Calculated properties

crystal, space group, system, method, remark, highest optical phonon frequency at Γ [cm^-1], measured
AsO2, Im-3m, -, HSE06+D3(BJ), without LO-TO splitting, 749, -
Zn4CdO5, No. 160, under biaxial strain of +3% in the (0001) plane, MACE-MPA-0 (machine-learned potential), without LO-TO splitting, 519, -
AgCu3Ba2O4, No. 12, uniaxially strained by -2% along [010], r²SCAN, without LO-TO splitting, 616, -
Ni3Sb, No. 221, -, GGA-PBEsol, without LO-TO splitting, 254, -
MoWTa2, No. 99, -, EAM (force field), without LO-TO splitting, 192, -
CdCs2Cl2Br2, No. 139, -, r²SCAN, without LO-TO splitting, 208, -
GeSi8C, No. 160, under biaxial strain of +0.5% in the (10-10) plane, r²SCAN, without LO-TO splitting, 731, -
CdB2PbO6, R-3, -1.2% biaxial strain in the (10-10) plane, r²SCAN, without LO-TO splitting, 1235, -
LiLaSTe, No. 166, under biaxial strain of -0.75% in the (10-10) plane, SevenNet-0 (machine-learned potential), without LO-TO splitting, 280, -
Ge2SSe3, Cm, -, SevenNet-l3i5+D3(BJ) (machine-learned potential), doubtful: it relaxed to a cell whose proportions differ from the given one's by over 8%; without LO-TO splitting, 389, -
magnesium metasilicate (MgSiO3), No. 72, shear strain of +1.12% between the [001] and [010] directions, GGA-PBEsol, without LO-TO splitting, 1093, "unstrained MgSiO3 (R-3): highest zone-centre phonon = 802 cm⁻¹ (powder, 293 K, Raman spectroscopy)"
RhKTe2, No. 164, -, GGA-PBEsol, without LO-TO splitting, 206, -
GeBiTe2Se, No. 5, under biaxial strain of +1% in the (001) plane, rVV10, without LO-TO splitting, 272, -
In2Al2PAs3, P3m1, -, r²SCAN, without LO-TO splitting, 427, -
AuIn2ScO6, No. 2, -, r²SCAN, without LO-TO splitting, 658, -
VNbMo4, P-3m1, -, r²SCAN, without LO-TO splitting, 289, -
ZnGePAs, No. 160, -, GGA-PBEsol, without LO-TO splitting, 367, -
LuBaB2O6, No. 148, -, GGA-PBEsol, without LO-TO splitting, 1236, -
CeFe2Si2, I4/mmm, -, HSE, without LO-TO splitting, 438, -
SnMg3S4, No. 123, -, HSE, without LO-TO splitting, 319, -
V2ZrC, No. 63, -, HSE, without LO-TO splitting, 523, -
ZrTiFeAl3, R3m, -, EAM (force field), doubtful: it relaxed to a cell whose proportions differ from the given one's by over 8%; without LO-TO splitting, 438, -
ZnHg2Cd2S5, No. 160, under biaxial strain of +1.5% in the (0001) plane, PET-OMAD-S (machine-learned potential), without LO-TO splitting, 312, -
In3AuBa, No. 107, under biaxial strain of -1% in the (110) plane, GGA-PBEsol, without LO-TO splitting, 157, -
Sn2GeSi5, No. 156, -, r²SCAN, without LO-TO splitting, 459, -
MoMgN2, No. 194, under biaxial strain of +4.5% in the (10-10) plane, r²SCAN, without LO-TO splitting, 734, -
Ni3Nb2, No. 71, -, r²SCAN, without LO-TO splitting, 245, -
Zn5MgTe6, No. 156, -, GGA-PBEsol, without LO-TO splitting, 288, -
CuRu, No. 51, -, HSE12, without LO-TO splitting, 264, -
In4GeO8, No. 12, -, GGA-PBEsol, without LO-TO splitting, 694, -
PdTa2Sb3, No. 115, -, HSE, without LO-TO splitting, 201, -
stannite CuZn2InS4, I-42m, +2.4% uniaxial strain along [110], PBEsol+D3(BJ), without LO-TO splitting, 351, -